r²SCAN+rVV10 predicts that EuKCl$_3$ (R$\bar{3}$) has a density of 3.05 g/cm3, a ΔE vs. competing phases of 63 meV per atom and an atomization energy per atom of 4.02 eV atom⁻¹.
HSE06 hybrid DFT gives Li4GeO4 (P-1) a calculated E$_{gap}$ of 5.88 eV.
DFT (PBE) gives AuHoGe (P6$_3$mc) a shear modulus μ of 45.8 GPa and a Young's modulus (Y) of 118 GPa.
DFT (PBE) predicts that LaTa2O6 (P4/mmm) has a formation energy of -3.02 eV atom⁻¹.
r²SCAN+rVV10 gives Mn3TiO6 (R3) a site magnetic moment (max.) of 4.00 μB, a J$_s$ of 0.00 T and an energy by which FM order is favored over the best competing order of -69 meV per magnetic atom.
r²SCAN+U predicts that MnAsO$_4$·H$_2$O (C2/c) has a current spin polarization P (maximized over direction) of 0.0 %, a maximum altermagnetic splitting ΔE$_{max}$ of 0.00 eV, a mean altermagnetic band splitting of 0.000 eV and a stabilization energy of the best altermagnetic state over the best non-altermagnetic state of -2.4 meV per magnetic atom.
r2SCAN meta-GGA gives Rh$_2$SrGe$_2$ (P4/nmm) a formation energy of -0.76 eV atom⁻¹.
r²SCAN+rVV10 gives FeO$_3$H$_3$ (P6$_3$) an atomic volume of 7.3 Å³/atom.
r²SCANh predicts that Hf$_2$InSbO$_8$ (P2) has an atomic volume of 12.1 Å³/atom.
r²SCAN+rVV10 gives h-MgO (P63/mmc) an atomic volume of 10.9 Å³/atom. As measured, MgO (Fm-3m) has a volume of 9.34 Å³/atom (diffraction).
r²SCAN+rVV10 gives BaP$_3$ (P2$_1$/c) a calculated E$_{gap}$ of 1.59 eV.
r2SCAN meta-GGA predicts that Mo$_3$NaS$_3$ (P6$_3$/m) has an atomic volume of 19.5 Å³/atom.